DFT results

crystal  symmetry  case  method  result  lab value
C17H15NO4  P1  at 4.5 GPa  HSE06+D3  lattice constant a 5.771 Å; lattice constant b 7.204 Å; lattice constant c 7.394 Å; density 1.697 g/cm³; mean distance to the nearest neighbour 1.118 Å; shortest distance from O to its first shell of neighbours 0.973 Å  C17H15NO4 (P1): a = 6.472, b = 7.728, c = 7.996 Å (single crystal, 293.15 K, single-crystal X-ray diffraction, on the paper's own axes)
Cd2SSe  R-3m  -  rev-vdW-DF2  volume 21.8 Å³/atom  -
Ta3V3N10  Amm2  -  PET-OMAD-S (machine-learned potential)  volume 11.6 Å³/atom  -
BaSrCo4P8  P4/mmm, no. 123  -  r2SCAN  volume 16.8 Å³/atom  -
Sc2CuGa3  P3m1, no. 156  -  AM05  density of states within about 0.2 eV of the Fermi level 0.273 states/eV per atom  -
CoIn2TiO6  R3  -  r2SCAN  largest spin moment on one atom 2.584 μB  -
V2TiReS8  Amm2, no. 38  -  rVV10  formation energy -0.99 eV/atom  -
C14H12O8S4  P-1, no. 2  under uniaxial strain of +1% in the [001] direction, other dimensions fixed  HSE06+D3(BJ)  calculated smallest direct gap 1.613 eV; hole mass (harmonic mean over directions) 2.169 m_e  -